Calculated properties

Within PBEsol+D3(BJ), Si substituting for N in LiH2N (space group Fddd) (25% Si) is found to have a net spin moment of the cell of 1 μB and a largest spin moment on one atom of 0.244 μB.
A neutral Pd vacancy in cubic Laves phase SrPd2 (space group Fd-3m) (24-atom cell) was studied in PBE, where its density of states within about 0.4 eV of the Fermi level equals 0.442 states/eV per atom.
NiFeB2 (space group Pmn21) was studied in r2SCAN, where its volume equals 7.7 Å³/atom.
Within PBEsol, V_Al^× (4-fold site) in Al3La3N2O6 (space group Cm) (28-atom cell, from the pure elements) is found to have a formation energy of 8.48 eV.
a (11-20)-oriented ZrBeB surface (space group P-6m2) (8.5 Å film) was studied in PBEsol, where its density of states within about 0.2 eV of the Fermi level equals 0.488 states/eV per atom.
tetragonal lead titanate (space group P4mm) was studied in PBEsol, where its lattice constant a equals 3.875 Å. In the lab, it shows a = 3.904, c = 4.152 Å (tetragonal perovskite, 300 K).
ordered Sc0.375Ga0.25Al0.375N (space group Pm) was studied in r2SCAN, where its volume equals 12.0 Å³/atom.
Within WC, Cr_Mo in ordered W0.5Mo0.5O3 (space group P4mm) (1 in 4) is found to have a substitution energy of 2.11 eV.